{"compound": "AlCuAu", "space_group": "#216", "method": "DFT-LDA", "V/N [Å3/atom]": 16}
{"compound": "lanthanum oxytelluride (La2O2Te)", "space_group": "#139", "system": "(001)-plane biaxial strain: +4.5%, cell clamped out of plane", "method": "HSE06@PBE", "theoretical smallest direct gap [eV]": 3.237}
{"compound": "zincblende zinc telluride", "expt.": "shear modulus = 23.5 GPa, Young's modulus = 61.1 GPa, C11 = 71.3 GPa (300 K), C12 = 40.7 GPa (cubic), C44 = 31.2 GPa (300 K)", "method": "DFT-LDA", "Hill-averaged shear modulus GH [GPa]": 26.36, "Hill-averaged Young's modulus [GPa]": 68.31, "elastic stiffness c11 [GPa]": 78.71, "elastic stiffness c12 [GPa]": 44.35, "elastic stiffness c44 [GPa]": 35.12, "maximum phonon frequency at Γ (simulation cell) [cm-1]": 190.4}
{"compound": "SbGaNAs", "space_group": "#25", "method": "DFT (PBE)", "remark": "doubtful: it includes the strain energy of another functional's geometry", "E_form [eV/atom]": 0.3}
{"compound": "rocksalt barium monosulfide", "system": "+2% (001) biaxial strain", "method": "GLLB-SC", "hole effective mass (harmonic mean over directions) [m_e]": 0.660}
{"compound": "AlB2-type magnesium diboride", "space_group": "#191", "method": "PET-OMat-S (machine-learned potential)", "remark": "without LO-TO splitting", "highest-frequency Γ mode without LO–TO splitting [cm-1]": 686}
{"compound": "galena (lead monosulfide)", "space_group": "#225", "expt.": "volume = 26.15 Å³/atom (diffraction)", "method": "DFT-LDA", "V/N [Å3/atom]": 24}
{"compound": "rocksalt scandium monosulphide", "system": "+0.8% axial strain in the [001] direction", "method": "DFT (PBEsol)", "bulk resistivity × MFP, basal plane [10⁻¹⁶ Ω m²]": 8.340, "ρλ figure of merit for c-axis transport [10⁻¹⁶ Ω m²]": 8.478, "total energy per atom referenced to zero strain [meV atom⁻¹]": 0.822, "tension-positive uniaxial stress [GPa]": 1.930}
{"compound": "PtAg", "space_group": "P4/mmm", "system": "on the lattice of PtZn", "method": "DFT (PBE)", "electronic DOS in a window of about ±0.2 eV centered on the Fermi energy [states/eV per atom]": 0.825, "average Fermi velocity [10⁵ m/s]": 4.539}
{"compound": "zinc aluminate spinel", "space_group": "#227", "expt.": "thermal conductivity = 27.3 W/(m K) (ceramic, 97.0% dense, xenon flash)", "method": "PET-OMat-S+D3(BJ) (machine-learned potential)", "mean κ_lat (T = 300 K) [W/mK]": 26.27, "average κL at 300 K (isotopically pure) [W/mK]": 27.07}
{"compound": "ordered Nb0.5Ta0.5Mo", "space_group": "#225", "method": "r2SCAN meta-GGA", "E_form [eV/atom]": -0.2}
{"compound": "B1 zirconium(IV) carbide", "system": "+3% (001) biaxial strain", "method": "DFT (PBE)", "ρλ figure of merit for c-axis transport [10⁻¹⁶ Ω m²]": 31.69}